Computed values

In2GaAlN4 (space group Pm) by HSE (remark: doubtful) → enthalpy of formation -0.37 eV per atom
Pt-Rh compound Pt<sub>3</sub>Rh (space group Pm-3m, cubic) by BEEF-vdW → D(E) averaged from about 0.2 eV below to about 0.2 eV above E<sub>F</sub> 1.960 states/eV per atom, Drude ħω_p (rms average over x, y and z) 7.683 eV, direction-averaged ρλ 3.738 10⁻¹⁶ Ω m²
SmBi2O4Br (space group P4/mmm) by MACE-MPA-0 (machine-learned potential) → enthalpy of formation -2.14 eV per atom
YTiNO<sub>2</sub> (space group I2<sub>1</sub>2<sub>1</sub>2<sub>1</sub>, orthorhombic) by MACE-MPA-0 (machine-learned potential) (remark: without LO-TO splitting) → highest-frequency Γ mode without LO–TO splitting 803 cm-1
NaAg3Li2Sb2 (space group P3m1) by PET-OMat-S (machine-learned potential) → highest phonon frequency at q = 0 for the cell used in the calculation 333.7 cm-1
ZrNbCN (space group P2<sub>1</sub>/m, monoclinic) by PET-OMat-S (machine-learned potential) → enthalpy of formation -1.12 eV per atom
Nb-Rh-Al compound NbRh<sub>3</sub>Al<sub>2</sub> (space group P4/mmm, tetragonal), in the unit cell of NbRh<sub>3</sub>Ga<sub>2</sub> by MS-PBEl → D(E) averaged from about 0.2 eV below to about 0.2 eV above E<sub>F</sub> 0.318 states/eV per atom
GaTaO4 (space group Cmmm) by r²SCAN → electron effective mass 0.66 m₀
CrTiSi<sub>3</sub>C<sub>5</sub> (space group P3m1, trigonal), (0001) in-plane biaxial strain of +0.5% by r2SCANh → calculated band gap 0.78 eV
ZnAgGaSe<sub>2</sub>S (space group P1, triclinic) by r²SCAN → enthalpy of formation -0.67 eV per atom
Ca<sub>3</sub>ZnO<sub>4</sub> (calcium zinc oxide) (space group Pm, monoclinic) by GGA-PBEsol → ε(0) 11.9
ZnHgTi2O6 (space group R3), +2.4% uniaxial strain along [0001] by r²SCAN → energy relative to the unstrained structure 3.336 meV/atom, applied uniaxial stress (σ > 0 for tension) 3.943 GPa
In<sub>5</sub>PSb<sub>4</sub> (space group R3m, rhombohedral) by r²SCAN → cell length a 4.547 Å, lattice parameter c 55.72 Å, ρ 5.453 g/cm³, mean NN distance 2.750 Å, shortest center-to-vertex distance in the In coordination polyhedron 2.565 Å, longest In bond length in the first coordination shell 2.846 Å
cubic BaOsO<sub>3</sub> by r²SCAN → average volume per atom 12.9 A^3/atom
MgCd<sub>2</sub>Zn<sub>2</sub>Te<sub>5</sub> (magnesium cadmium zinc telluride) (space group I-4m2, tetragonal) by GGA-PBEsol → B<sub>0</sub> 43 GPa
Cd2SnHgS2Te2 (space group Cm) by PET-OMat-S (machine-learned potential) → average volume per atom 32.8 A^3/atom
silicon(IV) oxide (space group C2, monoclinic) by PBEsol+D3(BJ) → calculated band gap 5.71 eV; vs observed: SiO2 (phase not stated): band gap = 9.0 eV (indirect)
orthorhombic palladium monosilicide, (100) in-plane biaxial strain of -2.4% by r²SCAN (remark: doubtful) → energy relative to the unstrained structure 13.30 meV/atom
Ta-Ir-Al compound TaIrAl (space group I4mm, tetragonal) by r²SCAN → average volume per atom 15.2 A^3/atom
tetragonal barium molybdate(VI), under uniaxial strain of +0.8% in the [100] direction by r²SCAN → calculated band gap 4.49 eV; vs observed: unstrained BaMoO4 (scheelite, I41/a): optical gap = 4.5 eV (powder, ball-milled 5 h at 500 rpm, crystallite size 24 nm, UV-Vis absorption)
CdZn<sub>5</sub>O<sub>6</sub> (cadmium zinc oxide) (space group C222, orthorhombic), in the unit cell of MgZn<sub>5</sub>O<sub>6</sub> by GGA-PBEsol → calculated band gap 0.36 eV
WC-type molybdenum mononitride (space group P-6m2, hexagonal), +0.75% shear, axes [1-100] and [11-20] by HSE → D(E) averaged from about 0.2 eV below to about 0.2 eV above E<sub>F</sub> 0.439 states/eV per atom, avg. Fermi velocity v<sub>F</sub> 7.768 10⁵ m/s, energy relative to the unstrained structure 0.424 meV/atom, shear stress τ 1.844 GPa
HfPtSe<sub>2</sub>Te<sub>2</sub> (space group Pm, monoclinic) by r2SCAN+D3(BJ) → average volume per atom 26.0 A^3/atom
dizirconium silicide (space group I4/mcm, tetragonal) by r²SCAN → average volume per atom 19.4 A^3/atom; vs observed: volume = 19.39 Å³/atom (diffraction)